At the r2SCAN+rVV10 level, PdPtTe₂ (R3m) shows an atomic volume of 22.8 Å^3/atom. According to DFT-HSE06, Mg2Cd2Nb2O9 (P-3c1) has a computed smallest valence-to-conduction band separation at the same k-point of 3.92 eV. According to DFT-r2SCAN, CeRuSi (P4/nmm) has a heat of formation of -0.83 eV per atom. According to DFT-HSE06, Li₂IrSi (F-43m) has a computed energy band gap of 0.00 eV. At the DFT-r2SCAN level, BaPdAl (Pbcm) shows a density of 5.97 g/cm3, a formation energy with respect to competing phases of 34 meV per atom, an atomization energy per atom of 3.85 eV per atom and an electronic DOS g(EF) of 0.44 per eV per atom. According to PBEsol, harmonic, SrBeGe (P63/mmc) (element: Ge) has a softest optical mode frequency at q = 0 in GGA-PBEsol (negative if unstable) of 96 1/cm, an ω_max(Γ) (PBEsol, no NAC) of 397 1/cm, a lowest phonon frequency at cell-doubling q-points (PBEsol, negative if imaginary) of 55 1/cm, a PBEsol minimum phonon frequency ω_min (negative if imaginary, otherwise set to 0) of 0 1/cm, an upper edge of the PBEsol phonon spectrum of 480 1/cm and an average phonon wavenumber in GGA-PBEsol of 217 1/cm. According to DFT-r2SCAN, RbPdTlP₂ (Cmcm) has a density of 5.69 g/cm3, a formation energy with respect to competing phases of 65 meV per atom and an atomization energy per atom of 3.14 eV per atom. According to DFT-r2SCAN, BaSrGeO₄ (Pnma) has a hole effective mass in the heaviest direction of 10.91 m₀, an energy separation between the highest and second-highest valence bands at the VBM k-point of 0.08 eV, a minimum energy separation to the next conduction band for states near the CBM of 0.88 eV, a closest approach in energy of the top valence band to the next lower band around the VBM of 0.00 eV, a splitting between the spin-up and spin-down conduction band minima of 0.00 eV and an energy separation between the VBM and the opposite-spin valence band edge of 0.00 eV. According to a constant relaxation time in PBEsol with spin-orbit coupling, TbAlGeTe (P3m1) (temperature: 300) has a S (undoped, T = 300 K) of -31 μV K⁻¹. According to DFT-HSE06, LiPHF5 (P-1) has a computed energy band gap of 10.07 eV. According to r2SCAN+rVV10, from the optical spectrum, BaRhH₂ (P4/mmm) (wavelength: 633, thickness: 10) has an intraband plasma frequency of 5.07 eV. Experiment gives KBH4 (P42/nmc) a volume of 12.01 Å³/atom (diffraction). At the r2SCAN+rVV10 level, β-KBH₄ shows an atomic volume of 11.6 Å^3/atom.